Crystal; Symmetry; Case; expt.; Functional; Remark; Result
Cu2InGaO4(11-20); #164; t_film = 6.4 Å; -; DFT (PBE); -; electron affinity 4.42 eV
WSSe; #160; -; WSSe (R3m): optical gap 1.77 eV (film, 1 layer, 295 K, micro-photoluminescence peak); HSE06@PBE; -; computed band gap 1.24 eV
TaSi3C4; P3m1; (11-20) surface, 4.7 Å film; -; DFT (r2SCAN); -; work function 4.41 eV
Al(111); -; t_film = 7.0 Å; -; DFT-LDA; doubtful; density of states within about 0.2 eV of the Fermi level 0.337 states/eV per atom
YSc2N3(110); #139; t_film = 4.6 Å; -; RPBE; -; ionization potential 2.46 eV
MnCoNi6; #123; point defect Ni_Co^×, 32 atoms per supercell, pure elements as reference; -; DFT (PBEsol); -; formation energy -0.01 eV
rutile GeO2(100); -; t_film = 13.3 Å; -; revPBE+D3(BJ); -; electron affinity 6.22 eV
MoGaAs(100); #107; t_film = 8.2 Å; -; DFT (PBEsol); -; work function 4.52 eV